Computed values

Calculations on InScO₃ [#155] with PBE yield an orientationally averaged effective hole mass (harmonic average) of 1.415 m0.
Calculations on ordered NiGe₀.₂₅Si₀.₇₅ [#4] (at 6 GPa) with PBE yield a mean atomic volume of 12.2 Å³ per atom.
Calculations on tetragonal WO₃ [#130] (+3% isotropic strain within the (100) plane) with PBE yield a mean atomic volume of 14.8 Å³ per atom. As measured, unstrained WO3 (P4/ncc) has a volume of 13.74 Å³/atom (diffraction).
With PBEsol, we obtain for CdZnS2 [Cm] a unit-cell parameter a of 13.07 angstrom, a unit cell dimension b of 3.925 angstrom, a cell length c of 6.880 angstrom, a ρ of 4.620 g cm⁻³, a ⟨dNN⟩ of 2.369 angstrom and a β angle of the conventional unit cell of 99.65 °.
With PBE, we obtain for PdNiGeSi [Pmn21] (-1% biaxial strain in the (100) plane) a near-Fermi-level density of states (DOS, window half-width ≈ 0.2 eV) of 0.326 states/eV per atom, a strain energy per atom of 1.045 meV per atom and an average in-plane normal stress (+ tensile, − compressive) of -0.856 GPa.
Calculations on ordered AlP₀.₂₅As₀.₇₅ [#7] with PBEsol yield a ΔEf of -0.47 eV/atom.
Calculations on diamond-cubic Si [Fd-3m] (at 1.5 GPa) with LDA yield an εs of 13.2. As measured, Si (Fd-3m) at ambient pressure has a static permittivity of 11.7 (300 K).
With HSE06@PBE, we obtain for ordered In₀.₁₂₅Al₀.₈₇₅N [#8] (uniaxial [100] strain of +1.6%) a computed minimum direct band gap of 3.775 eV.
Calculations on SrScCuS₃ [#63] with AM05 yield an orientationally averaged effective hole mass (harmonic average) of 0.541 m0.
With PBE, we obtain for Li₂TaNbO₆ [#146] (remark: doubtful) a CBM effective mass of 2.70 m0.
With EAM (force field), we obtain for CoPd [Cmmm] (-2% uniaxial strain along [001]) a strain energy per atom of 1.284 meV per atom and a σ (uniaxial, tension positive) of -1.482 GPa.
Calculations on simple cubic Ge with PBE yield a ρ of 6.066 g cm⁻³, a ⟨dNN⟩ of 2.709 angstrom, a unit-cell parameter a of 2.709 angstrom and an average distance from the Ge site to its 3 nearest neighbors of 2.709 angstrom. Experimentally, Ge (Fd-3m) has a density of 5.36 g/cm³ (298 K).
Calculations on Ba₂AlTaO₆ [#225] (relaxed from Fm-3m) with PBEsol yield a unit-cell parameter a of 7.938 angstrom, a ρ of 7.682 g cm⁻³, a ⟨dNN⟩ of 2.138 angstrom and a shortest interatomic distance involving Al of 1.966 angstrom.
Calculations on ordered Al₀.₅In₀.₅ [#187] with r2SCAN (remark: doubtful) yield an avg. Fermi velocity vF of 16.85 10⁵ m/s.
With LDA, we obtain for RuAg [#187] (remark: doubtful) a near-Fermi-level density of states (DOS, window half-width ≈ 0.2 eV) of 1.478 states/eV per atom and a maximum atom-resolved spin moment of 0.000 μB.
With PBE, we obtain for ordered Hf₀.₅Zr₀.₅N [#12] a mean atomic volume of 12.0 Å³ per atom.
With SCAN, we obtain for ordered Ga₀.₅Al₀.₅P [#156] a mean atomic volume of 20.3 Å³ per atom.
With PBE, we obtain for In₂Al₃SbAs₄ [#8] (remark: without LO-TO splitting) a highest-frequency Γ mode without LO–TO splitting of 341 cm-1.
Calculations on cubic perovskite BaZrO₃ (uniaxial [111] strain of +1%) with r2SCAN yield a computed minimum direct band gap of 3.906 eV. In the lab, unstrained BaZrO3 (cubic perovskite, Pm-3m) shows a smallest direct gap of 4.86 eV (UV-visible transmittance).
With MACE-MPA-0 (machine-learned potential), we obtain for TaNbC [#156] an elastic stiffness c44 of 80.07 GPa, a Poisson's ratio from the Hill-averaged bulk and shear moduli of 0.322, a longitudinal acoustic velocity (polycrystalline average) of 5.922 km s⁻¹, a polycrystalline shear wave velocity of 3.036 km s⁻¹ and a θD from elastic constants of 421.1 K.
Calculations on ordered Mg₀.₅Zn₀.₅O [#166] (+1% uniaxial deformation along [11-20], cell otherwise fixed) with PBEsol yield a ⟨dNN⟩ of 2.114 angstrom, a smallest first-neighbour distance of zinc of 2.133 angstrom and a d_max from Zn to its first coordination shell of 2.151 angstrom.
Calculations on cubic BAs [#216] (shear strain of +3.38% between the [001] and [110] directions) with PBEsol (remark: without LO-TO splitting) yield a highest-frequency Γ mode without LO–TO splitting of 707 cm-1. In the lab, unstrained BAs (zinc blende, F-43m) shows a highest zone-centre phonon of 698 cm⁻¹ (single crystal, 294 K, Raman spectroscopy).
With PBE+D3(BJ), we obtain for AlB3As4 [Imm2] a ρ of 3.920 g cm⁻³, a ⟨dNN⟩ of 2.011 angstrom, a unit-cell parameter a of 3.516 angstrom, a unit cell dimension b of 13.82 angstrom, a cell length c of 6.262 angstrom and a mean radius of the first coordination shell around the arsenic site of 2.013 angstrom.
With revTPSS, we obtain for YSc₂In₃N₆ [#12] (ε_biax = +1.5% in the (010) plane, all other strains zero) a computed band gap Eg of 1.65 eV.